Simulation summary

Calculations on NbKI₅Cl [P1] with M05-2X yield a calculated VBM–CBM gap of 3.73 eV. With PBEsol+D3, we obtain for Al7N3Sb2As2 [P1] a harmonic mean of the directional hole effective masses of 0.892 m_e. Calculations on ordered CoPTe₀.₆₂₅Se₀.₃₇₅ [P1] (-2% (001) biaxial strain) with DFT (PBEsol) (remark: doubtful: the cell isn't fully relaxed) yield an electron effective mass m* of 1.52 m_e. With PET-MAD-S 1.6 (machine-learned potential), we obtain for TlCs₄As₃ [Pmm2] an atomic volume of 41.0 Å³ per atom. Calculations on CrNbMo₂W₂C₆ [Cm] (-2.4% (001) biaxial strain) with r2SCAN meta-GGA yield an atomic volume of 9.9 Å³ per atom. Calculations on Cu2In3Au2 [C2/m] with optB88-vdW yield an electronic density of states near the Fermi level (within about 0.2 eV) of 0.327 states/eV per atom. With PET-OMat-S (machine-learned potential), we obtain for TaHf₂Si₂ [P4/mbm] a min. optical phonon freq. at Γ (imag. as negative) of 89.57 1/cm. With r2SCAN meta-GGA, we obtain for MnPt₄Fe₅ [Pmmm] (remark: doubtful: it includes the strain energy of another functional's geometry) a ΔE_f of -0.23 eV atom⁻¹. Calculations on Ba₂ZnAsBi [P2₁/m] (-1% (010) biaxial strain) with r2SCAN meta-GGA yield a calculated E_g^dir of 0.504 eV. With DFT (PBEsol), we obtain for Cu4NpO5 [I4/m] a bulk modulus B of 158 GPa. With r2SCAN+D3(BJ), we obtain for C₁₈H₁₀Te₄ [P1̄] a lattice parameter a of 7.009 angstrom, a b of 7.410 angstrom, a lattice parameter c of 8.798 angstrom, a volumetric mass density of 2.946 g/cm^3 and a mean nearest-neighbour distance of 1.286 angstrom. With DFT-LDA, we obtain for NiPt [R3̄m] (FM ordering) a ΔE_f of -0.01 eV atom⁻¹. Experiment gives NiPt (P4/mmm) a formation enthalpy of -19 kJ/mol (298 K, calorimetry). With PBEsol+SOC, we obtain for Fe3N8 [R-3m] (spins up-up-down) a largest single-site spin moment (m_max) of 1.032 μ_B, a largest orbital moment magnitude on any atom of 0.050 μ_B and a ΔE vs. the FM-start solution of 49.20 meV per Fe atom. Calculations on HfMn₂TeO₈ [Cmmm] (non-spin-polarized) with HSE06 hybrid DFT yield a calculated VBM–CBM gap of 0.00 eV. With DFT (PBEsol), we obtain for Ag2HgSiSe2Te2 [Pm] a ΔE_f of -0.14 eV atom⁻¹. Calculations on CdPb₅S₃Te₃ [P3m1] with evGW0@r2SCAN yield a calculated VBM–CBM gap of 0.73 eV.